| Formula | Space group | System | Theory | Remark | Result | experiment |
|---|---|---|---|---|---|---|
| monoclinic CrV3Zr4Ge4 | C2/m | - | DFT (LDA) | - | D(E) averaged from about 0.4 eV below to about 0.4 eV above E_F 0.558 states/eV per atom | - |
| orthorhombic Ta3Nb | Immm | 8 GPa | BLYP | without LO-TO splitting | highest-frequency Γ mode without LO–TO splitting 186 cm⁻¹ | - |
| tetragonal Zr2La2O5Te2 | I4/mmm | 3 GPa | DFT (LDA) | - | calculated band gap 0.6 eV | - |
| CaGaAsO | P63mc | - | DFT (r2SCAN) | - | calculated band gap 2.1 eV | - |
| monoclinic TiMgO3 | C2/m | - | hybrid DFT (HSE06) | - | calculated band gap 5.3 eV | TiMgO3 (geikielite, R-3): band gap 3.7 eV |
| monoclinic PbSnF2Br2 | Pm | - | SOGGA | - | calculated band gap 2.2 eV | - |
| cubic NiO | - | - | sX-LDA | not the ground state | calculated band gap 4.5 eV | band gap 4.0 eV (NaCl type) |
| trigonal H2P2ZrO6 | P-3m1 | - | r2SCAN+D3(BJ) | - | cell volume per atom 12 Å^3/atom | volume 12.89 Å³/atom (diffraction) |
| orthorhombic AlCu4Mo | Cmmm | - | hybrid DFT (HSE06) | - | D(E) averaged from about 0.2 eV below to about 0.2 eV above E_F 0.347 states/eV per atom | - |
| orthorhombic AgRu3Ti4 | Pmmm | - | hybrid DFT (HSE06) | doubtful: it includes the strain energy of another functional's geometry | formation energy per atom -0.6 eV per atom | - |
| Ag2AlBTeSe3 | P1 | - | PET-OMAD-S (machine-learned potential) | - | Hill-averaged shear modulus G_H 20.46 GPa; Hill Young's modulus E_H 54.47 GPa; highest Γ-point phonon frequency of the simulation cell 550.1 cm⁻¹; formation energy referenced to the I-4 phases of Ag2AlBSe4 and Ag2AlBTe4 6.286 meV per atom; ν (Hill average) 0.331; longitudinal sound velocity v_l (polycrystalline) 3.761 km s⁻¹ | - |
| AgNi2Ga | P4/mmm | - | TM | - | D(E) averaged from about 0.2 eV below to about 0.2 eV above E_F 0.335 states/eV per atom | - |
| rhombohedral Al7P2As3Sb2 | R3m | - | PET-MAD-S 1.6 (machine-learned potential) | - | cell volume per atom 24 Å^3/atom | - |
| monoclinic AuKRbAs | P21/m | -2.25% biaxial strain parallel to (010) | DFT (r2SCAN) | without LO-TO splitting | highest-frequency Γ mode without LO–TO splitting 211 cm⁻¹ | - |
| cubic GaAu2Mn | Fm-3m | - | DFT-PBEsol | - | D(E) averaged from about 0.2 eV below to about 0.2 eV above E_F 0.403 states/eV per atom; average Fermi velocity 7.949 10⁵ m/s; spin polarisation in the vicinity of the Fermi level -18.97 %; largest atomic spin magnetic moment 3.843 μ_B | - |
| Li2SrPbSb2 | P-3m1 | - | DFT-PBEsol | - | polycrystalline shear wave velocity 2.155 km s⁻¹; Debye temperature Θ_D from the average sound velocity 240.0 K | - |
| orthorhombic BAl3N3P | Amm2 | - | DFT (r2SCAN) | - | calculated band gap 1.2 eV | - |
| antifluorite Li2Te | Fm-3m | - | LC-ωPBE | - | cell volume per atom 22 Å^3/atom | volume 22.93 Å³/atom (diffraction) |
| tetragonal Co2NbMg | P4/mmm | - | AM05 | - | D(E) averaged from about 0.2 eV below to about 0.2 eV above E_F 0.881 states/eV per atom; spin polarisation in the vicinity of the Fermi level 24.13 %; largest atomic spin magnetic moment 0.293 μ_B | - |
| orthorhombic Zn4SSe2Te | Pmm2 | - | hybrid DFT (HSE06) | - | cell volume per atom 24 Å^3/atom | - |
| monoclinic AuBaSi2P3 | P21/m | - | MACE-MPA-0 (machine-learned potential) | - | lowest ω_opt(Γ) (< 0 if imaginary) 30.26 cm⁻¹ | - |
| cubic WCaF6 | Fm-3m | - | DFT (LDA) | - | cell volume per atom 17 Å^3/atom | - |
| PtSnSeS2 | C2/m | -1.5% biaxial strain in the (010) plane | r2SCAN+rVV10 | without LO-TO splitting | highest-frequency Γ mode without LO–TO splitting 384 cm⁻¹ | - |
| trigonal PbLaSbO6 | P312 | 10 GPa | mBJ | - | calculated E_g (direct) 3.804 eV | - |